Comparing methods with experiment: volume

C3H13CaO11P (P21): calculated: r2SCAN+rVV10 8.99 Å³/atom | expt.: 9.31 Å³/atom (85 K, diffraction)
C14N4Cl4F6 (P-1): calculated: r2SCAN+rVV10 13.17 Å³/atom | expt.: 13.59 Å³/atom (100 K, diffraction)
NaMgH3 (Pnma): calculated: HSE 11 Å³/atom; r²SCAN 10.97 Å³/atom; GGA-PBE 11.23 Å³/atom | expt.: 11.39 Å³/atom (diffraction); 11.38 Å³/atom (diffraction)
PrIr3B2 (P6/mmm): calculated: r2SCAN+rVV10 13.62 Å³/atom; r²SCAN 13.78 Å³/atom; GGA-PBEsol 13.58 Å³/atom | expt.: 13.60 Å³/atom (diffraction)
C6H4BF3O2 (P21/c): calculated: r2SCAN+rVV10 9.52 Å³/atom | expt.: 10.10 Å³/atom (100 K, diffraction)
C27H22N2O (P-1): calculated: PET-MAD-S 1.6+D3(BJ) (machine-learned potential) 8.985 Å³/atom; rVV10 8.867 Å³/atom | expt.: 9.21 Å³/atom (110 K, diffraction)
Er2RuIn (P4/mmm): calculated: r²SCAN 22.28 Å³/atom | expt.: 22.33 Å³/atom (293 K, diffraction)
LaIr5 (P6/mmm): calculated: GGA-PBE 18.1 Å³/atom; r²SCAN 17.79 Å³/atom; GGA-PBEsol 17.51 Å³/atom | expt.: 17.63 Å³/atom (diffraction); 17.68 Å³/atom (diffraction)
EuAgSeF (P4/nmm): calculated: GGA-PBEsol 18.79 Å³/atom; HSE 20.25 Å³/atom; SOGGA 18.44 Å³/atom | expt.: 19.89 Å³/atom (293 K, diffraction)
Fe2BP3O12 (P63/m): calculated: r²SCAN 11.54 Å³/atom; GGA-PBE 12.04 Å³/atom; HSE 11.71 Å³/atom | expt.: 11.52 Å³/atom (293 K, diffraction); 11.49 Å³/atom (293 K, diffraction)
Pb2LuAl3O8 (Pn-3m): calculated: r²SCAN 14.85 Å³/atom | expt.: 14.59 Å³/atom (diffraction)
orthorhombic BeSiN2: calculated: HSE 8.28 Å³/atom; GGA-PBE 8.48 Å³/atom; PBE0 8.28 Å³/atom | expt.: 8.36 Å³/atom (diffraction)
C5H6AgN3O2 (Fdd2): calculated: r2SCAN+rVV10 10.89 Å³/atom | expt.: 11.51 Å³/atom (120 K, diffraction)
Fe3Al2Si3O12 (Ia-3d): calculated: GGA-PBE 9.84 Å³/atom; DFT-LDA 9.15 Å³/atom; GGA-PBEsol 9.47 Å³/atom | expt.: 9.54 Å³/atom (100 K, diffraction); 9.57 Å³/atom (293 K, diffraction); 9.51 Å³/atom (diffraction)
C6H20Cl2N4O4S (C2/c): calculated: r2SCAN+rVV10 8.86 Å³/atom | expt.: 9.13 Å³/atom (110 K, diffraction)
YI3 (R-3): calculated: PBE+D3(BJ) 41.19 Å³/atom; HSE06+D3 39.68 Å³/atom; DFT-LDA 38.62 Å³/atom | expt.: 42.23 Å³/atom (293 K, diffraction)